DFT results

formula; symmetry; system; expt.; method; remark; result
Fe4PtNi3; C2/m; -; -; EAM (force field); -; incompressibility 154 GPa
quaternary Heusler CrFeCoGe; F-43m; (001)-plane biaxial strain: +0.8%; -; PBEsol; -; average volume per atom 11.2 Å^3/atom
C4HN5; P21/c; +0.5% uniaxial strain along [100]; unstrained C4HN5 (P21/c): volume 12.72 Å³/atom (200 K, diffraction); PET-OMAD-S+D3(BJ) (machine-learned potential); -; average volume per atom 12.1 Å^3/atom
simple cubic bismuth; -; -; Bi (R-3m): volume 34.99 Å³/atom (4 K, diffraction); PBEsol; -; average volume per atom 33.5 Å^3/atom
CrCo; Pnma; at 20 GPa; -; MEAM (force field); -; average volume per atom 10.4 Å^3/atom
BaSrSnS4; P21/m; -; -; HSE06; -; calculated E_gap 3.41 eV
Cs2AgGeBr5Cl; I4mm; using the Cs2AgPbBr5Cl cell parameters; -; HSE03; -; electronic DOS in a window of about ±0.2 eV centered on the Fermi energy 0.176 states/eV per atom
NpSbSe; P4/nmm; -; -; PBEsol; -; incompressibility 79 GPa
CaMg3La2Ir4; C222; -; -; MACE-MPA-0 (machine-learned potential); -; ΔEf -0.44 eV per atom
Cu2SnSiP4; Aem2; -; -; r2SCAN; -; "density 4.283 g/cm3; nearest-neighbor distance averaged over all atoms 2.276 Å; unit-cell parameter a 7.625 Å; unit cell dimension b 7.481 Å; lattice constant c 10.81 Å"
NiGeS2; P4/nmm; -; -; rev-vdW-DF2; -; average volume per atom 18.7 Å^3/atom
HfZrVS6; P312; -; -; vdW-DF-C09; -; calculated E_gap 0.00 eV
Ti4Pd3Au; Pm; -; -; r²SCAN+D3(BJ)-ATM; -; ΔEf -0.50 eV per atom
Co; Pm-3n; -; Co (hexagonal, P63/mmc): saturation moment per atom 1.715 μB (near 0 K); r2SCAN; -; total magnetic moment per atom 1.85 μB per atom
ordered NbAl0.5Ga0.5; C2/c; -; -; PBEsol; -; average volume per atom 16.4 Å^3/atom
C4F4S3; P-1; -; -; r²SCAN+D3(BJ); doubtful; me* 2.89 m_0
Pt2B; Pnnm; at p = 4 GPa; -; PBEsol; -; electronic DOS in a window of about ±0.2 eV centered on the Fermi energy 0.250 states/eV per atom
Ca2RuCoSn4; Amm2; (001)-plane biaxial strain: +1.5%; -; r2SCAN; -; "unit-cell parameter a 7.535 Å; unit cell dimension b 4.333 Å; lattice constant c 10.84 Å; density 6.711 g/cm3; nearest-neighbor distance averaged over all atoms 2.764 Å; minimum first-shell distance around Ru 2.743 Å"
indium(III) fluoride (InF3); R-3c; -; -; r2SCAN; -; "nearest-neighbor distance averaged over all atoms 2.083 Å; minimum first-shell distance around F 2.083 Å; maximum first-shell F–neighbour separation r_max 2.083 Å"
B4P3As; R3m; -; -; GFN1-xTB (tight binding); -; "Hill-averaged shear modulus GH 133.7 GPa; isotropic Young's modulus in the Voigt–Reuss–Hill (VRH) scheme 314.1 GPa; C11 354.7 GPa; C12 72.64 GPa; C13 56.25 GPa; C33 369.9 GPa"
phosphorus (P); Pa-3; at p = 6 GPa; -; LDA; doubtful; electronic DOS in a window of about ±0.4 eV centered on the Fermi energy 0.329 states/eV per atom
K2NaP; P63/mmc; -; -; PBEsol; -; me* 0.13 m_0
Sc2Pd2Ge3; Cmcm; -; -; r2SCAN; -; calculated E_gap 0.00 eV
Ag7Al; Fmmm; -; -; r²SCAN+SOC; -; ΔEf -0.02 eV per atom
LaCoRhPt3; Imma; -; -; r2SCAN; not the ground state; incompressibility 167 GPa
FeCdSn5; Ama2; -; -; SCAN; -; electronic DOS in a window of about ±0.4 eV centered on the Fermi energy 0.536 states/eV per atom
Pb3SnSe3Te; Amm2; (001) plane strained biaxially by -3%, remaining dimensions unchanged; -; CAM-B3LYP; doubtful: the run may have ended in a false, metastable or unconverged electronic or spin state; calculated lowest direct bandgap 0.966 eV
Sc3CuO; Cmcm; at 6 GPa; -; SOGGA; -; electronic DOS in a window of about ±0.2 eV centered on the Fermi energy 0.851 states/eV per atom
Ti2PtNiCu2Al2; P-4m2; -; -; vdW-DF; -; ΔEf -0.60 eV per atom
HgIn2O4; Fd-3m; -; -; MACE-MPA-0 (machine-learned potential); -; incompressibility 109 GPa
Cs3ScF6; Fm-3m; -; -; PBEsol; -; "strong optical absorption onset E_onset at 10 μm⁻¹ 7.375 eV; optical reflectivity at a wavelength of 589 nm 5.142 %; refractive index n (λ = 589 nm) 1.587; k (589 nm) 0.000; refractive index n (λ = 193 nm) 1.860; k (193 nm) 0.007"
chalcopyrite magnesium silicon arsenide; -; (100) plane strained biaxially by -4.5%, remaining dimensions unchanged; unstrained MgSiAs2 (I-42d): optical gap 1.83 eV (at an unstated temperature); r²SCAN0; -; calculated E_gap 2.35 eV